Simulation summary

* S3SbTl (space group No. 36): HSE06+D3(BJ) formation energy -0.3 eV per atom
* In3GaPSb3 (space group Pm): PBEsol formation energy -0.1 eV per atom
* ordered K0.5Na0.5TlBr2 (space group No. 10): r2SCAN formation energy -1.5 eV per atom
* Hf5Se (space group No. 12): HSE06 volume 21 Å³ per atom
* FeIrPt2 (space group No. 47): LDA (remark: not the ground state) net magnetic moment 0.7 μB per atom
* NbTa4W (space group No. 123): r2SCAN volume 18 Å³ per atom
* RhSn (space group No. 194): HSE06 volume 19 Å³ per atom [experimental value: RhSn (P213): volume 16.92 Å³/atom (diffraction)]
* CuGaTe4Zn2 (space group No. 121), -0.8% biaxial strain in the (100) plane: AM05 volume 27 Å³ per atom
* AlAs2B (space group No. 115), -1% biaxial strain in the (001) plane: PET-OMAD-S+D3(BJ) (machine-learned potential) energy relative to the unstrained cell 1.653 meV/atom, mean in-plane stress, positive in tension -1.518 GPa
* 2H β-CCuNS: WC formation energy 0.2 eV per atom
* ordered Ga0.25Al0.75Sb (space group No. 115): PBEsol elastic constant C13 39.81 GPa, elastic constant C33 80.37 GPa, elastic constant C44 37.25 GPa, Poisson's ratio (Hill average) 0.268, Vickers hardness (empirical estimate) 4.443 GPa, longitudinal speed of sound in a polycrystal 4.519 km/s
* AgZnZr4 (space group No. 123): PBEsol elastic constant C33 127.6 GPa, elastic constant C44 70.18 GPa, Drude plasma energy (mean over directions) 3.588 eV, Drude plasma energy (in the basal plane) 3.753 eV, Drude plasma energy (along c) 3.235 eV, resistivity times mean free path, ρλ (mean over directions) 14.02 10⁻¹⁶ Ω m²